r2SCAN+D3(BJ) gives TeSe₂ (P2₁) a theoretical lowest direct bandgap of 1.260 eV.
CAM-B3LYP gives Lu₂SSe₂ (Immm) a theoretical lowest direct bandgap of 5.200 eV.
In experiments on CaB6 (Pm-3m), the band gap is 1.15 eV (cubic hexaboride, single crystal, ARPES combined with RIXS and x-ray absorption) and the Young's modulus is 451 GPa (CaB6 type). HSE06 gives CaB6 (Pm-3m) a theoretical lowest direct bandgap of 0.407 eV, a Hill-averaged shear modulus G_H of 91.56 GPa, a polycrystalline Young's modulus (Hill) of 229.7 GPa, a second-order elastic constant C11 of 456.6 GPa, a second-order elastic constant C12 of 5.51 GPa and a second-order elastic constant C44 of 44.84 GPa.
r²SCAN gives Ag₄Fe₂Sn₂Se₇S (Pm) (under an applied pressure of 2 GPa) a theoretical lowest direct bandgap of 0.607 eV.